formula, symmetry, functional, result, measured
HoNi4Cd, F-43m, r2SCAN meta-GGA, enthalpy of formation -0.35 eV/atom, -
C10H16O5, P-1, r2SCAN+rVV10, electron effective mass at 13° from the a axis 2.8 m_e; conduction-band effective mass at 13° to the b direction 6.9 m_e; effective electron mass along c* 24 m_e, -
BaCaP4O12, P21/c, r2SCAN meta-GGA, electric field gradient V_zz at Ba 9.28 ×10²¹ V/m²; η_Q(Ba) 0.70; modulus of the barium nuclear quadrupole coupling e²Qq/h 53.0 MHz; highest ν_NQR(Ba) 28.5 MHz; electric field gradient V_zz at Ca -2.30 ×10²¹ V/m²; η_Q(Ca) 0.79, -
Ti5V8, R-3m, r2SCAN meta-GGA, average Bader charge of Ti 0.78 e; average Bader charge of V -0.49 e, -
Ir2TiSn, I4/mmm, r2SCAN meta-GGA, imaginary part of the interband dielectric function at 0.5 eV 34; imaginary part of the interband dielectric function at 0.75 eV 27; imaginary part of the interband dielectric function at 1 eV 25; imaginary part of the interband dielectric function at 1.25 eV 24; imaginary part of the interband dielectric function at 1.5 eV 16; imaginary part of the interband dielectric function at 2 eV 21, -
Zr4Ir2In5, P2/m, r2SCAN meta-GGA, average atomic basin volume of zirconium from Bader analysis 15.4 Å3; average atomic basin volume of iridium from Bader analysis 23.2 Å3; average atomic basin volume of indium from Bader analysis 25.3 Å3, -
CsCuPuTe3, Cmcm, r2SCAN+rVV10, modulus of the copper nuclear quadrupole coupling e²Qq/h 0.779 MHz; highest ν_NQR(Cu) 0.399 MHz, -
Li6CdPb, R-3m, r2SCAN meta-GGA, imaginary part of the interband dielectric function at 3 eV 11; imaginary part of the interband dielectric function at 5 eV 3.7, -
LaMnF5, C2/c, r2SCAN+U, ∂E_g/∂p -39.4 meV/GPa; computed volume deformation potential of the band gap a_V 3.06 eV; computed hydrostatic deformation potential of the lowest direct gap (dE/d ln V) 1.91 eV; volume scaling exponent of the magnetic moment 0.03; bulk modulus B 77.7 GPa, -
elpasolite Cs2NaYBr6, Fm-3m, r2SCAN + spin-orbit coupling, valence-band spin splitting 0.00 meV; spin-splitting parameter α of the valence band 0.00 eV Å; conduction-band split-off energy 0.058 eV; CB spin splitting 0.00 meV; spin-splitting parameter α of the conduction band 0.00 eV Å, -
La3Ag4Zn2, C2/m, r2SCAN meta-GGA, n(La 5d) per atom summed over filled states 2.5; occupied La 5d band centre relative to E_F -1.93 eV; n(La 4f) per atom summed over filled states 0.2; occupied La 4f band centre relative to E_F -1.53 eV; n(Ag 4d) per atom summed over filled states 9.8; occupied Ag 4d band centre relative to E_F -5.12 eV, -
La4Ni2C5, Pmm2, r2SCAN meta-GGA, imaginary part of the interband dielectric function at 0.5 eV 16; imaginary part of the interband dielectric function at 0.75 eV 11; imaginary part of the interband dielectric function at 1 eV 12; imaginary part of the interband dielectric function at 1.25 eV 16; imaginary part of the interband dielectric function at 1.5 eV 21; imaginary part of the interband dielectric function at 2 eV 12, -
ZrCrP, P4/nmm, r2SCAN meta-GGA, CIELAB lightness L* 77; a* -2; b* 2; chroma in the CIE L*a*b* colour space 3, -
Hf3Co2, Immm, r2SCAN meta-GGA, average interband ε₂ between 800 and 2500 nm 43, -
NiSn3F9, Cc, r2SCAN+U, m_h at 6° to [100] 1.7 m_e; effective hole mass parallel to b 3.9 m_e; hole effective mass at 6° from the normal to the ab plane 15 m_e, -
La2PtSn4, Amm2, r2SCAN meta-GGA, average interband ε₂ between 800 and 2500 nm 23, -
Cu2NiGeSe4, C2, r2SCAN meta-GGA, g(E_F) 0.098 per eV per atom, -
CaNiCuGa2, I-4m2, r2SCAN meta-GGA, C11 130 GPa; C12 31.7 GPa; C13 76.2 GPa; C33 105 GPa; C44 16.5 GPa; C66 22.2 GPa, -
MoMn4Al, F-43m, r2SCAN meta-GGA, bulk modulus B_0 93 GPa, -
SnBrCl, Pnma, HSE06 hybrid DFT, computed bandgap energy 3.40 eV, -
AuGa2Cl8, C2/m, r2SCAN+rVV10, cell volume per atom 26.8 A^3/atom, -
CsAg(BF4)2, R-3, r2SCAN meta-GGA, nearest-neighbour B–F distance 1.40 Å; nearest-neighbour Ag–F distance 2.49 Å; nearest-neighbour Cs–F distance 3.10 Å, -
VNiAl2, P4/mmm, r2SCAN meta-GGA, modulus of the nickel nuclear quadrupole coupling e²Qq/h 12.5 MHz; highest ν_NQR(Ni) 6.24 MHz; electric field gradient V_zz at Al 1.18 ×10²¹ V/m²; η_Q(Al) 0.90; modulus of the aluminum nuclear quadrupole coupling e²Qq/h 4.18 MHz; highest ν_NQR(Al) 1.13 MHz, -
SrRu2Ga2C, P4/mmm, r2SCAN meta-GGA, g(E_F) 0.23 per eV per atom, -
SrCo2(AsO4)2, R-3, r2SCAN+U shifted to the HSE06 gap, refractive index extrapolated to infinite wavelength 1.86; ε_∞ 3.47; optical constant n at 589 nm 1.90; optical birefringence (λ → ∞) 0.015; double refraction for 589 nm light 0.018; Abbe coefficient 38, -
V5Mo4Co, P4/mmm, r2SCAN meta-GGA, cell volume per atom 13.9 A^3/atom, -
Ta2CoNiIr2Zn2, P-4m2, r2SCAN meta-GGA, largest on-site spin moment (sphere-integrated) 1.58 μ_B, -
V4Mo4Cr, I4/mmm, r2SCAN meta-GGA, position of the reflectivity dip 410 nm; reflectance at the dip minimum 56 %, -
HfZrGeC, P-6m2, r2SCAN meta-GGA, spectral reflectance R(λ) at 450 nm 52 %; spectral reflectance R(λ) at 550 nm 51 %; spectral reflectance R(λ) at 633 nm 51 %; spectral reflectance R(λ) at 650 nm 51 %, -
MnPt2Cu, I4/mmm, r2SCAN meta-GGA, bare Drude plasma energy 5.44 eV; lowest plasmon energy 22.34 eV; plasmonic quality factor −ε_1/ε_2 at 633 nm 0.06; percentage of solar radiation absorbed by an opaque slab 36 %; light transmittance τ_v of a 10 nm layer 21 %; average interband ε₂ between 800 and 2500 nm 42, -
Mn4InC2As, P-6m2, r2SCAN meta-GGA, real dielectric function ε_1(633 nm) 13; dielectric loss factor ε″ at 633 nm wavelength 29, -
GeSe, R-3m, HSE06 hybrid DFT, computed direct band gap 0.40 eV; computed fundamental gap including spin–orbit effects 0.22 eV; computed direct band gap with SOC 0.38 eV, "GeSe (orthorhombic layered, Pnma): smallest direct gap = 1.21 eV (300 K, photoreflectance); GeSe (orthorhombic, Pnma): band gap = 1.1 eV (indirect)"